AgHg2AlSe4 (I-42m) by DD-r2SCANH with spin-orbit coupling → computed bandgap 0.97 eV
InSbS3 (Pnma) by HSE06+D3 → computed bandgap 2.04 eV
orthorhombic BiCrO3 by HSE06 → computed bandgap 3.30 eV [lab value: BiCrO3 (monoclinic distorted perovskite, C2/c): band gap 1.4 eV (powder, soft X-ray emission and absorption)]
BaCdCl4 (I4_1/a) by HSE06 → computed bandgap 5.51 eV
Cu2Nb8O21 (C2/m) by r2SCAN → computed bandgap 1.04 eV [lab value: band gap 1.65 eV (powder, UV-vis diffuse reflectance)]
HfRuGe2 (Pbam) by PBEsol → computed bandgap 0.00 eV
zinc-blende GaAs (F-43m) by DD-RSH-CAM with spin-orbit coupling → computed bandgap 1.49 eV [lab value: band gap 1.42 eV (sphalerite, 298 K)]
Al2TeS5 (P1) by an optimally tuned hybrid with spin-orbit coupling → computed bandgap 3.25 eV
AlGe (Pbca) by r2SCAN → computed bandgap 0.22 eV
AgHf4N3 (R-3m) by r2SCAN → computed bandgap 0.00 eV
K2TlGdI6 (C2) by HSE06 → computed bandgap 4.07 eV
HfGeO4 (I4_1/amd) by HSE06 → computed bandgap 6.26 eV